Calculated properties

MACE-MPA-0 (machine-learned potential) gives FePt (space group Imm2) a ΔEf of -0.19 eV/atom. Experimentally, FePt (P4/mmm) has a formation enthalpy of -46 kJ/mol (high-temperature direct synthesis calorimetry).